compound; space group; system; method; remark; result; lab value
trigonal AlAs₃Ga₇N₅; P3m1; -; SevenNet-0 (machine-learned potential); -; "shear modulus (Hill average) 21.83 GPa; Young's modulus (Hill average) 59.13 GPa; elastic constant C11 86.73 GPa; elastic constant C12 55.16 GPa; elastic constant C13 51.53 GPa; elastic constant C33 126.0 GPa"; -
cubic Ir₂Pb₃Sn; Pn-3m; applied [001]–[110] shear of +3%; PET-OMAD-S+D3(BJ) (machine-learned potential); without LO-TO splitting; top optical phonon 153 cm⁻¹; -
monoclinic O₃PdSr; C2/m; biaxially strained by +2% in the (010) plane, cell otherwise fixed; GGA-PBEsol; -; static permittivity 21.0; -
CaAgSb; P63mc; -; r²SCAN; -; mean electron mass 0.35 electron masses; -
cubic ordered Hf₀.₅Zr₀.₅Cu₂; F-43m; -; GGA-PBEsol; -; lowest optical phonon at the zone centre (negative if imaginary) 81.92 cm⁻¹; -
rhombohedral CuO₂Sc; -; -; r²SCAN; without LO-TO splitting; top optical phonon 700 cm⁻¹; -
2H-CSi; -; +1.6% (11-20) biaxial strain; r2SCAN-L; -; volume 10.6 Å³ per atom; unstrained CSi (P63mc): volume 10.34 Å³/atom (diffraction)
monoclinic ordered Mg₀.₅Hg₀.₅S; Cm; -; MACE-MPA-0 (machine-learned potential); -; lowest optical phonon at the zone centre (negative if imaginary) 27.71 cm⁻¹; -
rhombohedral AlO₃Ti; R-3; -; GGA-PBEsol; -; "density of states within about 0.2 eV of the Fermi level 0.388 states/eV per atom; spin polarisation near the Fermi level 97.41 %; largest spin moment on one atom 0.696 μB"; -
tetragonal Rh₃Ti₂Y; P4/mmm; -; HSE; -; volume 16.3 Å³ per atom; -
tetragonal ordered Ba₀.₅Ca₀.₅Sr₂InO; I4/mmm; -; GGA-PBEsol; -; "density of states within about 0.4 eV of the Fermi level 0.643 states/eV per atom; shear modulus (Hill average) 23.79 GPa; Young's modulus (Hill average) 60.10 GPa; highest zone-centre vibration of the computed cell 302.2 cm⁻¹; Poisson's ratio (Hill average) 0.263; longitudinal speed of sound in a polycrystal 3.906 km/s"; -
orthorhombic Ag₂Pt; Cmcm; -; GGA-PBEsol; -; "electron-phonon coupling constant λ 0.088; electrons' mean free path at 300 K 44.78 nm"; -